How well do first-principles methods describe C5H10ClNO (P212121)?

Volume
- calculated, r2SCAN+rVV10: 9.08 Å³/atom
- lab: 9.62 Å³/atom (200 K, diffraction)